DFT results

Formula	Symmetry	System	Functional	Remark	Result	experimental value
CsNbO3	R3m	-	PET-OMat-S (machine-learned potential)	-	cell volume per atom 16.1 Å³/atom	CsNbO3 (P21/c): volume = 18.67 Å³/atom (diffraction)
In3Ga2N4As	R3m	+1.5% uniaxial strain along [0001]	DFT (r2SCAN)	without LO-TO splitting	highest-frequency Γ mode without LO–TO splitting 647 1/cm	-
Cs₂AuH₅	#107	-	DFT (r2SCAN)	-	theoretical band gap 1.63 eV	-
TaNb₃As₂P₂	#8	-1.2% (001) biaxial strain	DFT (r2SCAN)	-	longest Nb bond length in the first coordination shell 2.635 Å; ε_zz (z normal to the (001) plane) 1.055 %	-
AgCu₂Br₄	#82	-	GFN1-xTB (tight binding)	-	lowest zone-center optical phonon frequency (negative if imaginary) 38.15 1/cm	-
ZrWS₄	#8	-	r2SCAN+D3(BJ)	without LO-TO splitting	highest-frequency Γ mode without LO–TO splitting 400 1/cm	-
Cs₂Li₄Br₃Cl₃	#23	-	DFT (r2SCAN)	-	m_e* 0.40 m₀	-
TiMo₂Si₂C₅	#156	-	DFT (r2SCAN)	without LO-TO splitting	highest-frequency Γ mode without LO–TO splitting 796 1/cm	-
Y3Li2Ag	P4/mmm	-	DFT (PBEsol)	-	cell volume per atom 24.1 Å³/atom	-
MgZrNi₂	#225	strained +1.5% in shear between [001] and [110]	vdW-DF2	-	lowest zone-center optical phonon frequency (negative if imaginary) 111.5 1/cm	-
NiSi₂	#225	strained +4.5% in shear between [110] and [001]	HISS	-	electronic density of states near the Fermi level (within about 0.2 eV) 0.224 states/eV per atom; average v_F 7.494 10⁵ m/s; strain energy 5.957 meV/atom; shear stress component 4.239 GPa	-
CuInW₂O₈	#15	-	hybrid DFT (HSE06)	-	mean interatomic distance between indium and its 6 nearest neighbouring atoms 2.164 Å	-